ordered GaSb0.125As0.875 in P-42m; G0W0 from HSE06 with spin-orbit coupling; E_inv (G0W0, negative for inverted bands) 1.26 eV; G₀W₀ margin of the topological class 1.26 eV
ScAsTe in Pnma; r2SCAN meta-GGA; calculated density 6.09 g cm⁻³; formation energy with respect to competing phases 53 meV per atom; atomization energy per atom 4.16 eV atom⁻¹
In3AlP4 in P-43m; r2SCAN meta-GGA; incompressibility 74 GPa
Th2Pd in I4/mcm; phonons alone in r²SCAN, at 300 K; electron mean free path λ at 300 K (r2SCAN) 3.1 nm
cubic perovskite BaNbO3 in Pm-3m; DFT (PBEsol); electron-phonon-coupling-weighted log-average phonon energy 36.7 meV; product λ⟨ω²⟩ of EPC constant and mean square phonon frequency 452 meV²
ThAl3 in P6_3/mmc; r2SCAN meta-GGA; heat of formation -0.4 eV atom⁻¹; vs expt.: formation enthalpy = -26.7 kcal/mol (298 K)
Ag2BiO3 in Pnn2, (102) facet; r2SCAN meta-GGA (remark: may be polar); surface energy σ 0.6 J m⁻²
Ca3Rh4Ge4 in Immm; r2SCAN meta-GGA; calculated density 6.37 g cm⁻³; formation energy with respect to competing phases 54 meV per atom; atomization energy per atom 4.75 eV atom⁻¹; DOS(EF) 0.41 per eV per atom
Ni3Ti-type TiPt3, (20-21) facet; r2SCAN meta-GGA; surface energy σ 2.2 J m⁻²
tungsten aluminum boride MAB phase, (170) facet; r2SCAN meta-GGA; electron work function 4.4 eV
zeta-phase Ta4C3; r2SCAN meta-GGA; mean atomic volume 12 Å3/atom
KAu3Ga4 in P4/mmm; r²SCAN+rVV10; net spin moment 0.0 Bohr magnetons per atom
kesterite CZGS; HSE06 hybrid DFT; calculated smallest direct gap 1.91 eV; bandgap calculated with spin–orbit coupling (SOC) 1.90 eV; vs expt.: band gap = 2.25 eV (single crystal, spectroscopic ellipsometry at room temperature), band gap = 2.07 eV (300 K, optical transmission)
ordered CdGeAs1.5P0.5 in C2; DD-r²SCANH with spin-orbit coupling; offset of the lowest direct gap above the band gap computed with DD-r²SCANH 0.00 eV
Pd3Zn5 in P4/mmm; r2SCAN meta-GGA; heat of formation -0.4 eV atom⁻¹
cubic Sc2O3 in Ia-3, (111) surface; r²SCAN+rVV10; surface energy σ 1.3 J m⁻²
BaMg2S3 in Immm; Boltzmann equation in r²SCAN; wave-like tunneling fraction of the lattice thermal conductivity at 300 K from the Boltzmann transport equation with r2SCAN 7.42 %; max/min LTC anisotropy at 300 K (DFT-r2SCAN + BTE) 1.58; lattice contribution to the thermal conductivity along the least conducting axis at 300 K, calculated by solving the BTE with the r²SCAN functional 2.71 W/mK; ⟨Γ/ω⟩ (phonon BTE, r2SCAN, 300 K) 2.90 %; directionally averaged lattice thermal conductivity κL at 300 K from the r2SCAN phonon BTE 3.39 W/mK; r2SCAN orientationally averaged lattice thermal conductivity κ_lat for 20 nm grains at 300 K 1.94 W/mK
L12 TiPd3, (110) facet; r2SCAN meta-GGA; surface energy σ 2.1 J m⁻²
gallium tantalate in C2/m; r2SCAN meta-GGA; heat of formation -2.7 eV atom⁻¹
boron subarsenide (B6As); r²SCAN+rVV10; highest zone-centre vibrational wavenumber excluding the longitudinal-optical (LO) shift 1028 1/cm; frequency of the most intense Raman mode in the 700–1400 cm⁻¹ range 981 1/cm; Raman scattering efficiency of the strongest peak in the 700–1400 cm⁻¹ range 452.2 10⁻⁹ per cm and steradian; fraction of the full spectrum's integrated Raman intensity due to the strongest line from 700 to 1400 cm⁻¹ 26 %; combined scattering efficiency of all Raman peaks from 700 to 1400 cm⁻¹ (longitudinal optical phonons omitted) 1009.0 10⁻⁹ per cm and steradian
BaSbO2Br in Cmcm; G0W0 from r²SCAN, with spin-orbit coupling where it matters, at 300 K; DOS mass of holes mdh from G0W0 quasiparticle bands 5.58 m₀
Hf2TaMn3 in P-3m1, (10-10) facet, no spin; DFT (PBEsol); electron work function 3.7 eV
Hf3AlN in Cmcm, (011) facet; r2SCAN meta-GGA; surface energy σ 2.1 J m⁻²
Cd5OS4 in I-4m2; HSE06 hybrid DFT; calculated smallest direct gap 1.74 eV; bandgap calculated with spin–orbit coupling (SOC) 1.72 eV